Computed values

PET-OMat-S (machine-learned potential) predicts that SrBi$_{2}$Ta$_{2}$O$_{9}$ (strontium bismuth tantalate) (I4/mmm) has a volume of 13.9 Å³ per atom. As measured, SrBi2Ta2O9 (I4/mmm) has a volume of 13.85 Å³/atom (diffraction). MACE-MPA-0 (machine-learned potential) gives Ni6PSn2 (P-62m) a volume of 13.4 Å³ per atom. PBE predicts that anti-K2NiF4-type Sr$_{4}$Sb$_{2}$O has an elastic Debye temperature of 255.6 K. LDA gives YIn$_{2}$AlN$_{4}$ (P2/m) an elastic Debye temperature of 566.5 K. PBEsol gives marcasite-type ruthenium diantimonide (Pnnm) (+1.5% biaxial strain in the (100) plane, other dimensions held) an energy relative to the unstrained cell of 8.146 meV/atom and a mean in-plane stress, positive in tension of 4.103 GPa. r2SCAN predicts that TaNbV$_{2}$O$_{10}$ (Pm) has a lattice constant a of 3.974 Å, a lattice constant b of 3.713 Å, a lattice constant c of 12.35 Å, a density of 4.883 g/cm³, a mean distance to the nearest neighbour of 1.768 Å and a β of the conventional cell of 90.02 °. revTPSS gives CaSnZnO$_{3}$ (P4mm) (remark: doubtful: the gap is so narrow that the bands may be crossed or inverted) a calculated smallest direct gap of 0.661 eV. PBE predicts that SnPb$_{3}$ (Fm$\bar{3}$m) (remark: doubtful) has a mean Fermi velocity of 10.43 10⁵ m/s. PBEsol predicts that Be$_{2}$Zn$_{3}$S$_{3}$Se$_{2}$ (R3m) has a formation energy of -0.78 eV per atom. r2SCAN predicts that Ni$_{2}$PdSn (Fm$\bar{3}$m) has a formation energy of -0.18 eV per atom. PBE gives In$_{4}$AlGa$_{3}$N$_{7}$P (Pm) (+1.5% biaxial strain in the (001) plane) a volume of 14.9 Å³ per atom. PBE predicts that RhCoAu2 (C2/m) (on the lattice of RhCoPt2) has a calculated band gap of 0.00 eV.